HfRh<sub>9</sub>V<sub>2</sub> (P-3m1, trigonal), -0.8% isotropic strain within the (0001) plane by DFT (r2SCAN) → a-axis length 5.365 angstrom, c-axis length 6.643 angstrom, ρ 12.10 g/cc, average distance from each atom to its closest neighbor 2.654 angstrom, shortest V–X distance (X in the first shell) 2.665 angstrom, longest V–neighbour distance in the first coordination sphere 2.684 angstrom
KBiTi2O6 (P4mm) by DFT (r2SCAN) → a-axis length 5.484 angstrom, ρ 5.736 g/cc, average distance from each atom to its closest neighbor 1.987 angstrom [experimental value: K0.5Bi0.5TiO3 (alloy, tetragonal, P4mm): density 5.77 g/cm³ (ceramic, 298 K, X-ray density, powder XRD Rietveld)]
AgBr<sub>6</sub>Fr<sub>2</sub>Lu (Fm-3m, cubic) by DFT (r2SCAN) → a-axis length 11.22 angstrom, ρ 5.682 g/cc, average distance from each atom to its closest neighbor 2.999 angstrom, shortest Ag–X distance (X in the first shell) 2.869 angstrom, longest Ag–neighbour distance in the first coordination sphere 2.869 angstrom
MgCu2SiSTe3 (Cm) by hybrid DFT (HSE06) → a-axis length 8.416 angstrom, b 8.471 angstrom, c-axis length 7.021 angstrom, ρ 4.849 g/cc, average distance from each atom to its closest neighbor 2.383 angstrom, cell angle beta (conventional cell) 125.6 °
CTe<sub>2</sub> (Pa-3, cubic), P = 6 GPa by r2SCAN+D3(BJ) → a-axis length 6.798 angstrom, ρ 5.650 g/cc, average distance from each atom to its closest neighbor 1.901 angstrom, shortest Te–X distance (X in the first shell) 1.901 angstrom, longest Te–neighbour distance in the first coordination sphere 1.901 angstrom, volume change -27.36 %
tetragonal Fe2B (I4/mcm) by DFT (r2SCAN) → a-axis length 5.088 angstrom, c-axis length 4.237 angstrom, ρ 7.417 g/cc, average distance from each atom to its closest neighbor 2.153 angstrom, average distance from Fe to its 15 nearest neighbors 2.503 angstrom [experimental value: a = 5.11 Å, density 7.32 g/cm³ (tetragonal)]
AlGa4PAs4 (R3m), at 2 GPa by DFT (r2SCAN) → a-axis length 3.945 angstrom, c-axis length 48.33 angstrom, ρ 4.868 g/cc, average distance from each atom to its closest neighbor 2.404 angstrom, mean distance between the aluminum site and the 4 closest atoms 2.425 angstrom
AlN<sub>4</sub>Sc<sub>3</sub> (C2/m, monoclinic), -0.75% isotropic strain within the (001) plane by DFT (r2SCAN) → a-axis length 10.23 angstrom, b 3.090 angstrom, c-axis length 5.435 angstrom, ρ 4.267 g/cc, average distance from each atom to its closest neighbor 2.157 angstrom, shortest N–X distance (X in the first shell) 2.109 angstrom
Ga7PAs6 (R3m) by DFT (r2SCAN) → a-axis length 3.985 angstrom, c-axis length 68.32 angstrom, ρ 5.134 g/cc, average distance from each atom to its closest neighbor 2.431 angstrom
As<sub>3</sub>GaIn<sub>4</sub>Sb<sub>2</sub> (R3m, rhombohedral), P = 6 GPa by DFT (r2SCAN) → a-axis length 4.249 angstrom, c-axis length 52.45 angstrom, ρ 6.059 g/cc, average distance from each atom to its closest neighbor 2.573 angstrom, shortest As–X distance (X in the first shell) 2.528 angstrom, longest As–neighbour distance in the first coordination sphere 2.589 angstrom
Ag<sub>2</sub>In (Cmcm, orthorhombic), -1.5% isotropic strain within the (001) plane by DFT (r2SCAN) → a-axis length 8.874 angstrom, b 5.160 angstrom, c-axis length 4.889 angstrom, ρ 9.807 g/cc, average distance from each atom to its closest neighbor 2.927 angstrom, shortest In–X distance (X in the first shell) 2.927 angstrom
AgCaCuLa (F-43m, cubic) by DFT (r2SCAN) → a-axis length 7.351 angstrom, ρ 5.858 g/cc, average distance from each atom to its closest neighbor 3.183 angstrom